formula  space group  case  method  remark  result  experiment
Al2 As1 P1  P-4m2, #115  -  GFN1-xTB (tight binding)  -  relative total energy (Cm phase taken as zero) -5.59 meV/atom  -
zinc germanium nitride  R3m, #160  -  PET-OMAD-S (machine-learned potential)  -  mean atomic volume 11 Å³ per atom  ZnGeN2 (Pna21): volume = 11.40 Å³/atom (diffraction)
Al2 As2 Ga1 N1  P3m1, #156  -  PBE+D3(BJ)  doubtful: it includes the strain energy of another functional's geometry  ΔE_f -0.2 eV per atom  -
rock-salt ZnO  Fm-3m  +1.6% biaxial strain in the (001) plane, other dimensions held  HSE06@PBE  -  computed E_g 2.5 eV  unstrained ZnO (hexagonal, P63mc): band gap = 3.3 eV
La2 S1 Se2  P-6m2, #187  -1.5% isotropic strain within the (10-10) plane  PBE+D4  -  computed lowest direct band-gap energy E_dir 1.411 eV  -
lithium nitrate  R-3c, #167  +1.5% [11-20] uniaxial strain  DFT-PBEsol  -  unit-cell edge length a 4.692 Å; cell length c 14.85 Å; crystal density 2.403 g/cm³; mean nearest-neighbour (NN) spacing 1.433 Å; minimum first-shell coordination distance d_min of O 1.261 Å; longest O bond length in the first coordination shell 1.261 Å  unstrained LiNO3 (R-3c): a = 4.692, c = 15.215 Å (single crystal, single-crystal X-ray diffraction), density = 2.38 g/cm³ (given as specific gravity)
thallium scandium fluoride (TlScF4)  P4/mmm, #123  -  DFT (r2SCAN)  -  ΔE_f -3.4 eV per atom  -
tin germanide (SnGe3)  R3m, #160  -  revPBE  doubtful: it includes the strain energy of another functional's geometry  ΔE_f 0.1 eV per atom  -